Calculated properties

Ba₂NH (P-3m1) | r2SCAN | a-axis lattice constant 3.913 angstrom | lattice parameter c 6.935 angstrom
Rb₂LaBiS₄ (P2/m) | r2SCAN | a-axis lattice constant 7.336 angstrom | lattice parameter b 4.244 angstrom | lattice parameter c 8.055 angstrom
Zr₄NiGe (I422), arsenic at the germanium position (As_{Ge}), 1 in 4 | r2SCAN | a-axis lattice constant 6.513 angstrom | lattice parameter c 5.439 angstrom | average bond length at the dopant site (10 nearest neighbors) 2.790 angstrom | per-atom volume change ΔV/V_0 -0.190 %
GeSeTe (P3m1) | r2SCAN+D3(BJ) | a-axis lattice constant 3.688 angstrom | lattice parameter c 6.495 angstrom | density 6.061 g cm⁻³ | average nearest-neighbor distance ⟨d_NN⟩ 2.654 angstrom | average layer spacing d_avg 6.495 angstrom; vs lab value: GeSeTe (β): density = 5.2 g/cm³ (phase obtained by shock compression)
Hf₂RhAu₃ (P4mm) | r2SCAN | a-axis lattice constant 3.505 angstrom | lattice parameter c 8.677 angstrom
Ba₄SrCa₂ (R-3m) | r2SCAN | a-axis lattice constant 6.815 angstrom | lattice parameter c 29.23 angstrom
CaCuP (P6₃/mmc), germanium at the phosphorus position (Ge_{P}), 12.5% Ge | r2SCAN | a-axis lattice constant 4.018 angstrom | lattice parameter c 8.008 angstrom | average bond length at the dopant site (3 nearest neighbors) 2.373 angstrom | per-atom volume change ΔV/V_0 1.528 %
2H-WTe₂ | r2SCAN+rVV10 | a-axis lattice constant 3.539 angstrom | lattice parameter c 14.20 angstrom
CaCo3V4O12 (Im-3) | r2SCAN | a-axis lattice constant 7.313 angstrom; vs lab value: a = 7.343 Å
NbCrS5 (P21/m) | r2SCAN+rVV10 | a-axis lattice constant 8.685 angstrom | lattice parameter b 3.392 angstrom | lattice parameter c 9.888 angstrom | density 3.864 g cm⁻³ | average nearest-neighbor distance ⟨d_NN⟩ 2.297 angstrom | conventional unit cell angle β 115.8 degrees
ordered Hf₀.₅Zr₀.₅N (P-6m2) | r2SCAN | a-axis lattice constant 3.164 angstrom | lattice parameter c 5.459 angstrom
Ba₃Ga₂ (P4/mbm) | r2SCAN | a-axis lattice constant 8.710 angstrom | lattice parameter c 5.223 angstrom
UNi₄Al (F-43m) | r2SCAN | a-axis lattice constant 6.816 angstrom; vs lab value: a = 6.81 Å (UNi5 type (AuBe5 type), cubic, X-ray diffraction)
Ta₅GaB₂ (Fmmm) | r2SCAN | a-axis lattice constant 8.849 angstrom | lattice parameter b 8.852 angstrom | lattice parameter c 11.65 angstrom
ZrVS₄ (Pc) | r2SCAN | a-axis lattice constant 6.055 angstrom | lattice parameter b 6.096 angstrom | lattice parameter c 6.309 angstrom | density 3.916 g cm⁻³ | average nearest-neighbor distance ⟨d_NN⟩ 2.417 angstrom | conventional unit cell angle β 100.0 degrees
CaCuAs (P63/mmc) | r2SCAN | a-axis lattice constant 4.157 angstrom | lattice parameter c 7.950 angstrom; vs lab value: a = 4.188 Å (powder XRD)